At the optB86b-vdW level, skutterudite RhAs<sub>3</sub> shows a bulk elastic modulus of 122 GPa. In experiments on it, the bulk modulus is 130 GPa (skutterudite). According to BEEF-vdW, tetragonal Bi<sub>2</sub>O<sub>2</sub>Se (No. 139) has a volume of 19.6 A^3/atom. In experiments on it, the volume is 18.49 Å³/atom (diffraction). At the B3LYP level, trigonal CoBr<sub>2</sub> (No. 164) (remark: it relaxed far from the starting structure) shows a volume of 38.8 A^3/atom. At the revTPSS level, monoclinic InBr<sub>3</sub> (No. 12) (remark: it relaxed far from the starting structure) shows a lattice parameter along the a axis of 6.849 angstrom, a lattice parameter b of 11.864 angstrom, a c of 8.228 angstrom and a ∠(a, c) of 104.92 degrees. Experimentally, it has a = 6.646, b = 11.641, c = 6.633 Å (diffraction, on the paper's own axes). At the rVV10 level, KSi2P3 (C2/c) shows a lattice parameter along the a axis of 10.250 angstrom, a lattice parameter b of 10.249 angstrom, a c of 21.084 angstrom and a ∠(a, c) of 96.98 degrees. According to r2SCAN0, cubic CeS (No. 225) has a formation enthalpy of -2.54 eV/atom. Experiment gives it a formation enthalpy of -459.4 kJ/mol (298 K). At the RPBE level, trigonal LiSrAlF<sub>6</sub> (No. 163) shows a lattice parameter along the a axis of 5.259 angstrom and a c of 10.486 angstrom. Experiment gives it a = 5.084, c = 10.21 Å (LiCaAlF6 type). At the r2SCAN0 level, C11b MoSi<sub>2</sub> shows a formation enthalpy of -0.58 eV/atom. In the lab, it shows a formation enthalpy of -131.9 kJ/mol (298 K). According to HSE06+D3, t-Na<sub>3</sub>SbS<sub>4</sub> has a formation enthalpy of -0.94 eV/atom. At the RPBE level, rock-salt KBr (Fm-3m) shows a static k value of 6.7. Measurements on it find a static permittivity of 4.88 (300 K). At the r2SCAN level, orthorhombic Cr<sub>3</sub>C<sub>2</sub> (remark: in its own antiferromagnetic order) shows a magnetization M of 0.00 μ_B/atom. At the HSE06 level, rhombohedral PrAlO<sub>3</sub> (No. 167) shows a clamped-ion dielectric permittivity ε(∞) of 4.11. According to PBEsol, orthorhombic CsHoZnTe<sub>3</sub> (No. 63) has a formation enthalpy of -1.08 eV/atom. At the r2SCAN+rVV10 level, L12 FeNi<sub>3</sub> (No. 221) shows a bulk elastic modulus of 218 GPa. According to B3LYP, orthorhombic ZrSi<sub>2</sub> (No. 63) has a volume of 17.3 A^3/atom. In experiments on ZrSi2 (Cmcm), the volume is 16.79 Å³/atom (diffraction). According to MS2, chalcopyrite-type ZnSiP<sub>2</sub> has a G (polycrystalline average) of 59.9 GPa, a polycrystalline elastic modulus E of 149 GPa, a Poisson's ratio (polycrystalline average) of 0.245, a C<sub>11</sub> of 152 GPa, a C<sub>12</sub> of 66.8 GPa and a C<sub>13</sub> of 72.0 GPa. At the AM05 level, perovskite KTaO<sub>3</sub> shows a lattice parameter along the a axis of 3.990 angstrom. Measurements on KTaO3 (Pm-3m) find a = 3.989 Å (perovskite). According to B3LYP, cubic LaTi<sub>2</sub>Al<sub>20</sub> (No. 227) has a characteristic Debye temperature Θ of 564 K. According to RPBE, 7M weberite Ca<sub>2</sub>Ta<sub>2</sub>O<sub>7</sub> has a clamped-ion dielectric permittivity ε(∞) of 4.57. At the SCAN level, C40 VSi<sub>2</sub> (No. 181) shows a formation enthalpy of -0.44 eV/atom. When it is measured, the formation enthalpy is -125.52 kJ/mol (298 K). At the HSEsol level, ZrB12 (Fm-3m) shows a formation enthalpy of -0.23 eV/atom. According to optB88-vdW, monoclinic Ga<sub>4</sub>SnS<sub>7</sub> (No. 7) has a volume of 23.6 A^3/atom. Measurements on Ga4SnS7 (Pc) find a volume of 22.91 Å³/atom (293 K, diffraction). At the G₀W₀@r2SCAN level, monoclinic Ga<sub>2</sub>Se<sub>3</sub> (r2SCAN-optimized structure) shows a calculated smallest valence-to-conduction band separation at the same k-point of 2.45 eV. Experimentally, it has a band gap of 1.98 eV (β, 300 K, electrical). At the HSEsol level, double perovskite Sr<sub>2</sub>CaWO<sub>6</sub> (No. 14) shows a formation enthalpy of -2.93 eV/atom.